Computed values

trigonal CrCmTeO6 in P-31c by r2SCAN+U => size of the spin moment per chromium atom with spin-orbit interaction included 2.42 μB, size of the spin moment μS per curium atom with spin-orbit interaction included 6.28 μB, total spin mag. moment incl. SO coupling 3.84 μB per formula unit
zeta phase Zn13Fe by DFT (r2SCAN) => iron site moment 1.97 μB
Tb3Os4Ge13 in Pm-3n by DFT (r2SCAN) => elastic stiffness constant C11 235 GPa, elastic stiffness constant C12 74.9 GPa, elastic stiffness constant C44 66.7 GPa
monoclinic In2S3 in P21/m by DFT (r2SCAN) => energy above hull (E_hull) 35 meV per atom, energy of cohesion 3.46 eV atom⁻¹, ρ 4.26 g/cm3 [lab value: In2S3 (I41/amd): cohesive energy = 3.45 eV per atom (heats of formation); In2S3 (β, I41/amd): density = 4.63 g/cm³ (300 K)]
orthorhombic IrMg4La in Pmma by DFT (r2SCAN) => Bader volume averaged over La sites 28.8 Å^3, Bader volume averaged over Mg sites 14.0 Å^3, Bader volume averaged over Ir sites 55.1 Å^3
monoclinic Co3CrP4O16 in Pm by r2SCAN+U shifted to the HSE06 gap => calculated E_onset − Eg 0.08 eV, direct absorption onset at α = 10 μm⁻¹ 2.76 eV, 589 nm absorption coefficient due to k-conserving transitions 0.00 per μm, ideal solar cell efficiency for a 0.5 μm thick absorber with direct absorption only 12.6 %
orthorhombic WNbO4 in Cmmm by r2SCAN+U => electron band mass 0.90 m_e
hexagonal PbCuDy in P63/mmc by DFT (r2SCAN) => NN Cu–Pb separation 2.63 Å, NN Dy–Cu separation 3.22 Å
cubic PtP4F12 in I-43m by hybrid DFT (HSE06) => calculated bandgap energy 6.40 eV
trigonal AlGa8Zn6 in P-31m by DFT (r2SCAN) => Zn 3d PDOS at EF (states/eV/Zn atom) 0.014, Ga 4s PDOS at EF (states/eV/Ga atom) 0.10, Ga 4p PDOS at EF (states/eV/Ga atom) 0.33, Al 3p PDOS at EF (states/eV/Al atom) 0.30
monoclinic RuSrO3 in P21/m by DFT (r2SCAN) => slope of Eg versus pressure -10.4 meV/GPa, calculated derivative of the band gap with respect to ln V 1.36 eV, calculated rate of change of the minimum vertical gap with the natural logarithm of volume 0.64 eV, relative change in magnetic moment per unit volumetric strain, (dM/M)/(dV/V) 0.13, K 131 GPa [lab value: RuSrO3 (Pnma): bulk modulus = 171.5 GPa (polycrystal, speeds of sound)]
trigonal Mg3Ge2O9H4 in P31m by r2SCAN+rVV10 shifted to the HSE06 gap => direct absorption onset at α = 1 μm⁻¹ 4.87 eV, calculated E_onset − Eg 0.06 eV, direct absorption onset at α = 10 μm⁻¹ 6.98 eV, 589 nm absorption coefficient due to k-conserving transitions 0.00 per μm, ideal solar cell efficiency for a 0.5 μm thick absorber with direct absorption only 0.0 %
trigonal AcLi2KSb2 in P-3m1 by DFT (r2SCAN) => band gap Eg neglecting spin-orbit coupling (r2SCAN) 1.05 eV
monoclinic PuAcNa2Te4 in P2/m by r2SCAN+rVV10 => Bader volume averaged over Na sites 10.4 Å^3, Bader volume averaged over Ac sites 26.9 Å^3, Bader volume averaged over Pu sites 23.8 Å^3, Bader volume averaged over Te sites 51.0 Å^3
monoclinic C2H8Br3CdN in P21/c by r2SCAN+rVV10 => bulk modulus B0 15 GPa
tetragonal VCs2F4 in I4/mmm by r2SCAN+U => energy above hull (E_hull) 0.0 meV per atom, ρ 4.85 g/cm3